{"compound": "Ag5InSn", "space_group": "C2/c", "method": "r2SCAN, with independent particles", "Im(ñ) of the film at 193 nm": 1.32, "film refractive index at 193 nm": 0.97}
{"compound": "cubic nickel oxide", "method": "r2SCAN+U+rVV10", "bulk modulus B0 [GPa]": 219, "experiment": "bulk modulus 170.4 GPa (rhombohedrally distorted rock salt, single crystal, single-crystal x-ray diffraction under pressure)"}